First-principles data

CoPt (space group No. 221) by LAK -> density of states within about 0.2 eV of the Fermi level 0.729 states/eV per atom, mean Fermi velocity 4.664 10⁵ m/s, spin polarisation near the Fermi level -72.80 %, largest spin moment on one atom 2.286 μB; vs experiment: CoPt (P4/mmm): ordered moment 1.7 μB (for Co, on a powder)
ordered Ge1.5Si0.5C (space group No. 156), under 1 GPa by GFN1-xTB (tight binding) -> volume 16.2 Å³ per atom
Sr2CoTl2O6 (space group No. 64) by PBE+U -> magnetic moment 0.23 μB per atom
Ga2AlBN4 (space group No. 6), biaxially strained by -2% in the (001) plane by GW (G₀W₀@PBE) -> calculated smallest direct gap 3.544 eV
cobalt(II) oxide (space group No. 36) by DFT (PBEsol) -> lattice constant a 3.106 Å, lattice constant b 5.098 Å, lattice constant c 5.293 Å, density 5.939 g/cm³, mean distance to the nearest neighbour 1.887 Å; vs experiment: CoO (cubic, Fm-3m): density 6.43 g/cm³
ordered Zn0.25Cd0.75Se (space group No. 215) by PBE+D3 -> volume 27.1 Å³ per atom
GeSb2Se2Te2 (space group No. 119) by PET-OMat-S (machine-learned potential) (remark: without LO-TO splitting) -> highest zone-center phonon 137 cm⁻¹
B2 NiAl (space group Pm-3m), +3.6% uniaxial strain along [001] by DFT (PBEsol) (remark: without LO-TO splitting) -> highest zone-center phonon 302 cm⁻¹
ordered Cs0.5K0.5Au (space group No. 123) by PBEsol+D3(BJ) -> calculated band gap 0.16 eV
α-cristobalite SiO2 (space group P41212) by DFT (PBEsol) -> calculated smallest direct gap 5.571 eV; vs experiment: SiO2 (P42/mnm): optical gap 8.75 eV (single crystal, 290 K, optical absorption threshold)
ScAlO3 perovskite (space group Pnma), -2.4% biaxial strain in the (001) plane by DFT (PBE) -> energy relative to the unstrained cell 15.32 meV/atom, mean in-plane stress, positive in tension -10.71 GPa
NbWReS6, sheet, in-plane uniaxial ε = +0.5%, ⊥ shortest lattice translation by DFT (PBE) -> ionization energy 5.73 eV